{"compound": "NbPd₂", "space_group": "Immm", "system": "+2.4% biaxial strain in the (001) plane", "method": "PET-OMat-S (machine-learned potential)", "atomic volume [A^3/atom]": 16.5}
{"compound": "MgZn₃Cd₆S₂Te₈", "space_group": "P1", "method": "PBEsol", "atomic volume [A^3/atom]": 29.9}
{"compound": "barium dititanate", "space_group": "C2/m", "system": "at 4 GPa", "method": "rigid-ion Morse (force field)", "atomic volume [A^3/atom]": 13.1, "lab value": "BaTi2O5 (C2/m) at ambient pressure: volume = 12.68 Å³/atom (diffraction)"}
{"compound": "SrRu₂SiP", "space_group": "I4mm", "method": "PET-OMat-S (machine-learned potential)", "atomic volume [A^3/atom]": 18.2}